Simulation summary

SevenNet-l3i5+D3(BJ) (machine-learned potential) predicts that HfO8Si3 in C2 has a volume of 17 Å³/atom.
DFT-PBE predicts that trigonal tellurium in P3_121 (-1.5% isotropic strain within the (10-10) plane) has a volume of 35 Å³/atom. In experiments on unstrained Te (P3121), the volume is 33.99 Å³/atom (diffraction).
Stillinger-Weber (force field) predicts that ordered Cd0.6Hg0.4Te in R3m (+2% isotropic strain within the (100) plane) has a volume of 35 Å³/atom.
DFT-PBEsol predicts that Ba2NbO6Ti in P4/mmm has a volume of 13 Å³/atom.
PET-OMat-S (machine-learned potential) predicts that Cu2La in P6/mmm has a volume of 21 Å³/atom. Experimentally, it has a volume of 20.81 Å³/atom (diffraction).
PET-MAD-S 1.6+D3(BJ) (machine-learned potential) predicts that Al2As4Ga4PSb in C2 (+1% isotropic strain within the (001) plane) has a volume of 23 Å³/atom.
PET-OMat-S (machine-learned potential) gives GeSSnTe in R3m a volume of 27 Å³/atom.
DFT-r2SCAN gives Bi2O3 (bismuth oxide) in P-3m1 a volume of 15 Å³/atom. Measurements on Bi2O3 (P-421c) find a volume of 16.91 Å³/atom (diffraction).
GFN1-xTB (tight binding) gives 10H-silicon carbide in P3m1 (+3.6% isotropic strain within the (0001) plane) a volume of 12 Å³/atom. Experimentally, unstrained SiC (P3m1) has a volume of 10.34 Å³/atom (diffraction).
PBE+D3(BJ) predicts that CaF2 in Fm-3m (-3% biaxial strain in the (001) plane) has a volume of 13 Å³/atom. Experiment gives unstrained CaF2 (Fm-3m) a volume of 13.50 Å³/atom (100 K, diffraction).
PET-OMat-S (machine-learned potential) predicts that YTaO4 in P-4m2 has a volume of 12 Å³/atom. In the lab, YTaO4 (P2/c) shows a volume of 12.22 Å³/atom (diffraction).
DFT-PBE predicts that Hf2ZrNb2N5 in I4mm has a volume of 11 Å³/atom.
PBE+U predicts that AlBaCrO4 in C2 has a volume of 16 Å³/atom.
DFT-PBE gives MoN2Zr in P-3m1 (+2% isotropic strain within the (11-20) plane) a volume of 11 Å³/atom.
PET-OMat-S (machine-learned potential) predicts that F4MnNi in Cmmm has a volume of 13 Å³/atom.
DFT-PBEsol gives AsLi6O8P in P23 a volume of 10 Å³/atom.